Cu3Au-type PtCu3: theory against experiment

Lattice constant a. Measurements give 3.682 Å (ordered Cu3Au type), 3.717 Å (cubic) and 3.68 Å (cP4). Calculations give 3.671 Å with PBE+D3, 3.753 Å with revPBE, 3.761 Å with LAK, 3.668 Å with DFT-PBEsol, 3.713 Å with DFT-HSE06, 3.64 Å with HSE06+D3, 3.669 Å with r2SCAN+rVV10, 3.643 Å with revPBE+D3, 3.711 Å with PBE0, 3.685 Å with DFT-r2SCAN, 3.629 Å with DFT (LDA), 3.729 Å with optB88-vdW, 3.662 Å with revTPSS and 3.684 Å with r2SCANh.

Formation energy. Experiment gives -43.19 kJ/mol, or -0.1119 eV/atom (formation enthalpy, powder, direct synthesis calorimetry) and -43.2 kJ/mol, or -0.112 eV per atom (formation enthalpy). Calculations give -0.121 eV/atom with revPBE+D3, -0.147 eV/atom with r2SCAN, corrected for spin-orbit coupling, -0.127 eV/atom with DFT (LDA), -0.17 eV/atom with RPA, on the r2SCAN structure, -0.151 eV/atom with r2SCAN+D4, -0.131 eV/atom with DFT-PBEsol, -0.136 eV/atom with DFT-PBE, -0.158 eV/atom with DFT-r2SCAN, -0.145 eV/atom with PET-OMat-S (machine-learned potential), -0.134 eV/atom with vdW-DF-cx, -0.159 eV/atom with PET-MAD (a learned potential that was trained on r2SCAN), at its own relaxed structure and not DFT's, -0.132 eV/atom with AM05, -0.189 eV/atom with DFT-HSE06 and -0.136 eV/atom with TPSS.

Band gap. In the lab it is 0 eV (ordered L1_2, metallic, no gap). Calculations give 0.00 eV with r2SCAN+SOC, 0.00 eV with WC, 0.00 eV with r2SCAN+D3(BJ)-ATM+SOC, 0.00 eV with DFT-PBE, 0.00 eV with revTPSS, 0.00 eV with DFT (LDA), 0.00 eV with DFT-PBEsol, 0.00 eV with mBEEF, 0.00 eV with HSEsol, 0.00 eV with PBEsol+SOC, 0.00 eV with DFT-r2SCAN, 0.00 eV with PBE+SOC, 0.00 eV with DFT-HSE06 and 0.00 eV with vdW-DF3-opt2.